{"compound": "NaNCO", "space_group": "R3m, No. 160", "method": "DFT-PBEsol", "ΔEf [eV per atom]": -0.97, "lab value": "formation enthalpy = -405 kJ/mol, or -1.05 eV/atom (298.15 K, critically evaluated thermochemical data)"}
{"compound": "BN", "space_group": "Fmm2", "method": "hybrid DFT (HSE06)", "remark": "doubtful: it includes the strain energy of another functional's geometry", "ΔEf [eV per atom]": -1.32, "lab value": "BN (hexagonal (graphite-like), P63/mmc): formation enthalpy = -254 kJ/mol"}
{"compound": "SnSi₃CGe₃", "space_group": "Amm2, No. 38", "method": "DFT-PBEsol", "ΔEf [eV per atom]": 0.37}
{"compound": "Sc₃IrRh₂Ga₃", "space_group": "P6̄2m, No. 189", "method": "PET-OMAD-S (machine-learned potential)", "ΔEf [eV per atom]": -0.86}
{"compound": "SiGeBi₂Se₆", "space_group": "P31m, No. 157", "method": "PET-OMat-S+D3(BJ) (machine-learned potential)", "ΔEf [eV per atom]": -0.36}
{"compound": "SnPbGe₂Si₈", "space_group": "P1, No. 1", "method": "DFT (r2SCAN)", "ΔEf [eV per atom]": 0.11}
{"compound": "LaLiZn₂Al", "space_group": "Imm2, No. 44", "method": "DFT (r2SCAN)", "ΔEf [eV per atom]": -0.26}
{"compound": "Ga₄N₂PAs", "space_group": "Pmm2, No. 25", "method": "TM", "remark": "doubtful: the cell isn't fully relaxed", "ΔEf [eV per atom]": -0.18}
{"compound": "LiMgPtAs", "space_group": "F4̄3m, No. 216", "method": "rev-vdW-DF2", "ΔEf [eV per atom]": -0.59}
{"compound": "HfPt₃S₃Se₅", "space_group": "Pm, No. 6", "method": "vdW-DF3-opt1", "remark": "doubtful: it includes the strain energy of another functional's geometry", "ΔEf [eV per atom]": -0.65}
{"compound": "B₅PAsSb₃", "space_group": "R3m, No. 160", "method": "DFT-PBEsol", "ΔEf [eV per atom]": 0.23}
{"compound": "ZrGeO4", "space_group": "I-4m2", "method": "DFT-PBEsol", "ΔEf [eV per atom]": -2.52}
{"compound": "Pd₂B", "space_group": "P6₃/mmc, No. 194", "method": "hybrid DFT (HSE06)", "ΔEf [eV per atom]": -0.22}
{"compound": "Pd₇Pb", "space_group": "I4/mmm, No. 139", "method": "PET-OMAD-S (machine-learned potential)", "ΔEf [eV per atom]": -0.14}
{"compound": "Ni₅GeSi", "space_group": "P4/mmm, No. 123", "method": "DFT (r2SCAN)", "ΔEf [eV per atom]": -0.32}
{"compound": "Ta5TiC3", "space_group": "P3m1", "method": "MACE-MPA-0 (machine-learned potential)", "ΔEf [eV per atom]": -0.64}
{"compound": "BaCdO2", "space_group": "R-3m", "method": "SevenNet-l3i5 (machine-learned potential)", "ΔEf [eV per atom]": -1.69}
{"compound": "AgCd₂InSe₄", "space_group": "Cm, No. 8", "method": "PET-OMat-S (machine-learned potential)", "ΔEf [eV per atom]": -0.51}
{"compound": "CsSbSTe", "space_group": "R3m", "method": "SevenNet-l3i5 (machine-learned potential)", "ΔEf [eV per atom]": -0.60}
{"compound": "Al₂Se₂Te", "space_group": "I4₁md, No. 109", "method": "OFR2", "ΔEf [eV per atom]": -0.78}
{"compound": "ordered Ga₀.₂Al₀.₈As", "space_group": "I4̄m2, No. 119", "method": "DFT-PBEsol", "ΔEf [eV per atom]": -0.41}
{"compound": "ordered In₀.₅Al₁.₅Ru", "space_group": "P4/mmm, No. 123", "method": "hybrid DFT (HSE06)", "ΔEf [eV per atom]": -0.58}
{"compound": "A15 Ti₃Ir", "method": "optB88-vdW", "ΔEf [eV per atom]": -0.60}
{"compound": "Zr₃N₄", "space_group": "C2/m, No. 12", "method": "RPA@r2SCAN", "ΔEf [eV per atom]": -1.63}